Crystal, Symmetry, Method, Remark, Net moment [μB per atom], experiment
Heusler Ru2MnGa, Fm-3m, revPBE+D3, in its own antiferromagnetic order, 0.0, -
WAl4, Cm, rVV10, -, 0.0, -
Cl2 Cr1, #58, RPBE, it relaxed far from the starting structure; in its own antiferromagnetic order, 0.0, -
α-TiPt, -, r2SCAN+D4, in its own antiferromagnetic order, 0.0, -
D022 VPt3, I4/mmm, r2SCAN0, -, 0.3, "saturation moment per atom 0.025 μB (4.2 K, high-field magnetization to 150 kOe)"
Fe4 La1 Sb12, #204, revPBE, -, 0.1, -
LaIr3, R-3m, rev-vdW-DF2, -, 0.0, -
B20 CoSi, -, rVV10, -, 0.0, -